Computed values

At the DFT (PBEsol) level, magnesium zinc oxide (MgZnO2) (P-4m2) (biaxial ε∥ = +1%, (100) plane) shows a bulk modulus K of 127 GPa.
At the DFT (LDA) level, wurtzite GaN (P63mc) shows a calculated minimum vertical band gap of 2.145 eV. In experiments on GaN (P63mc), the band gap is 3.4 eV (wurtzite, optical).
According to DFT (r2SCAN), W (Im-3m) has a density of electronic states g(E) within roughly 0.2 eV on either side of the Fermi level of 0.395 states/eV per atom, a mean carrier speed at the Fermi energy of 8.558 10⁵ m/s, a polarization-averaged intraband plasma energy of 7.514 eV and a ρ × λ (directional average) of 8.902 10⁻¹⁶ Ω m². Measurements on it find a plasma energy of 6.4 eV. Measurements on W (Im-3m) find a product of resistivity and mean free path of 10.1 10⁻¹⁶ Ω m² (film, by Fuchs' model, Fuchs-Sondheimer fit of resistivity against thickness).
According to DFT (PBEsol), rock-salt PbSe (Fm-3m) (+1.2% uniaxial strain along [001]) has a min. optical phonon freq. at Γ (imag. as negative) of 28.64 cm^-1, an average κL at 300 K of 1.572 W m-1 K-1, a lattice thermal conductivity perpendicular to the c axis at 300 K of 1.572 W m-1 K-1, a lattice contribution to the c-axis thermal conductivity at 300 K of 1.574 W m-1 K-1 and a directionally averaged lattice thermal conductivity at 300 K without isotope scattering of 1.579 W m-1 K-1. Experimentally, unstrained PbSe (Fm-3m) has a thermal conductivity of 1.7 W/(m K) (lattice part, approximate) and a thermal conductivity of 1.63 W/(m K) (300 K, purest samples).
According to GLLB-SC, scandium aluminum nitride (ScAlN2) (P4/mmm) (uniaxial [110] strain of -1.5%) has an average electron effective mass of 0.34 mₑ.
At the DFT (PBE) level, inverse perovskite Ca3NTl shows a density of electronic states g(E) within roughly 0.2 eV on either side of the Fermi level of 0.653 states/eV per atom.
According to LAK, magnesium zinc telluride (MgZnTe2) (P-4m2) (biaxial ε∥ = -4.5%, (001) plane) has an atomic volume of 30.9 Å3/atom.
According to DFT (PBEsol), platinum sulfide (PtS) (P42/mmc) has a bulk modulus K of 150 GPa.
At the PBEsol on HSE06 bands + SOC level, β-Mg2Si shows a μn (directional avg., T = 300 K) of 526.2 cm2/V·s, an electron mobility along the stress direction at 300 K of 526.2 cm2/V·s, a μn (⊥ stress, avg., 300 K) of 526.2 cm2/V·s, a hole mobility at 300 K averaged over x, y and z of 157.2 cm2/V·s, a hole mobility parallel to the applied stress at 300 K of 157.2 cm2/V·s and an average μh normal to the stress axis at 300 K of 157.2 cm2/V·s. Experimentally, it has an electron mobility of 400 cm²/(V s) (antifluorite) and a hole mobility of 70 cm²/(V s) (antifluorite, 298 K).
According to DFT (PBEsol), potassium silver chloride (K3AgCl4) (Pm-3m) (remark: doubtful: the cell and its end members may not have kept one structure) has a mixing energy relative to AgCl and KCl in the Fm-3m structure of 66.07 meV atom⁻¹.
At the r²SCAN+D4 level, K (Im-3m) shows a density of electronic states g(E) within roughly 0.4 eV on either side of the Fermi level of 0.706 states/eV per atom.
According to DFT (PBEsol), fcc Ir (Fm-3m) (+3.6% shear strain between [001] and [110]) has an average nearest-neighbor distance of 2.674 Å, a shortest bond length from Ir to its first coordination sphere of 2.674 Å and a longest Ir bond length in the first coordination shell of 2.743 Å.
At the PBE+SOC level, sodium zinc antimonide (NaZnSb) (P4/nmm) (at 2 GPa) shows a calculated bandgap of 0.00 eV.
According to DFT (PBEsol), hexagonal close-packed Os has a crystallographic density Dx of 22.71 g/cc, an average nearest-neighbor distance of 2.670 Å, a lattice constant a of 2.730 Å, a c lattice constant of 4.310 Å and an average distance from the Os site to its 12 nearest neighbors of 2.700 Å. Measurements on it find a density of 22.57 g/cm³ (hexagonal, 298 K) and a = 2.734, c = 4.32 Å (299 K).
At the DFT (LDA) level, Pt (Fm-3m) shows an atomic volume of 14.7 Å3/atom. Experimentally, it has a volume of 15.09 Å³/atom (diffraction).
At the DFT (PBE) level, NbTi2CN2 (I4mm) shows an atomic volume of 10.2 Å3/atom.
According to DFT (PBEsol), MgHgSeTe (Pmm2) has a calculated bandgap of 0.42 eV.
According to DFT (PBEsol), rock salt TiC (biaxial ε∥ = +1.6%, (001) plane) has a crystallographic density Dx of 4.903 g/cc, an average nearest-neighbor distance of 2.132 Å, a shortest bond length from C to its first coordination sphere of 2.132 Å, a longest C bond length in the first coordination shell of 2.181 Å and an ε⊥ (normal to the (001) plane) of -0.701 %. Experimentally, unstrained TiC (Fm-3m) has a density of 4.94 g/cm³ (theoretical density).
According to PET-OMAD-S (machine-learned potential), the La-Y-Sn compound LaYSn6 (Fm-3m) has a polycrystalline shear modulus in the Voigt-Reuss-Hill approximation of 14.20 GPa, a Hill-averaged Young's modulus of 39.38 GPa, a highest zone-center phonon frequency of the computed cell of 153.1 cm^-1, a mixing energy relative to LaSn3 and YSn3 in the Pm-3m structure of 6.683 meV atom⁻¹ and a ν_VRH of 0.386.
According to DFT (PBEsol), rock salt ScP has an electron-phonon coupling constant λ of 0.118 and an electronic MFP λe (T = 300 K) of 30.55 nm.
According to DFT (PBE), AgHF2 (R-3m) has a polycrystalline shear modulus in the Voigt-Reuss-Hill approximation of 4.99 GPa, a Hill-averaged Young's modulus of 14.32 GPa, an elastic stiffness constant C11 of 41.07 GPa, an elastic stiffness constant C12 of 30.71 GPa and an elastic stiffness constant C13 of 35.01 GPa.
According to PET-OMAD-S (machine-learned potential), calcium aluminum silicide (CaAl2Si2) (P-3m1) has a polycrystalline shear modulus in the Voigt-Reuss-Hill approximation of 35.30 GPa, a Hill-averaged Young's modulus of 88.29 GPa, an elastic stiffness constant C11 of 124.8 GPa, an elastic stiffness constant C12 of 42.72 GPa, an elastic stiffness constant C13 of 34.95 GPa and an elastic stiffness constant C33 of 74.72 GPa.
According to DFT (PBE), Li2Se (Fm-3m) (on the lattice of Li2S) has an average electron effective mass of 0.35 mₑ.
At the DFT (PBEsol) level, Cd2SSe (P-4m2) (remark: without LO-TO splitting) shows a highest optical phonon frequency at Γ of 251 cm^-1.
According to DFT (PBEsol), calcium zinc oxide (CaZnO2) (I41/amd) (remark: doubtful) has a mh* (harmonic average over directions) of 1.125 mₑ.
At the PET-OMAD-S (machine-learned potential) level, chalcopyrite GaCuTe2 (I-42d) shows an atomic volume of 26.9 Å3/atom.
At the DFT (PBEsol) level, B2AsSb (R3m) (at 4 GPa) shows an average electron effective mass of 0.30 mₑ.
According to DFT (LDA), vanadium molybdenum carbide (VMoC) (I-4m2) has a density of electronic states g(E) within roughly 0.2 eV on either side of the Fermi level of 0.690 states/eV per atom.
According to DFT (r2SCAN), tantalum tungsten molybdenum carbide (TaWMoC2) (R3m) has a crystallographic density Dx of 13.41 g/cc, an average nearest-neighbor distance of 2.140 Å, a lattice constant a of 3.066 Å, a c lattice constant of 22.12 Å and an average distance from the Ta site to its 3 nearest neighbors of 2.143 Å.
At the SevenNet-0 (machine-learned potential) level, the Ag-In-Sn compound Ag2InSn (P4/mmm) (remark: doubtful: it relaxed to a cell whose proportions differ from the given one's by over 8%) shows an atomic volume of 21.8 Å3/atom.
According to PET-OMAD-S (machine-learned potential), Sc3GaN4 (I4/mmm) (remark: without LO-TO splitting) has a highest optical phonon frequency at Γ of 576 cm^-1.
At the WC level, AuGa2 (Fm-3m) (at 2.5 GPa) shows a min. optical phonon freq. at Γ (imag. as negative) of 154.5 cm^-1.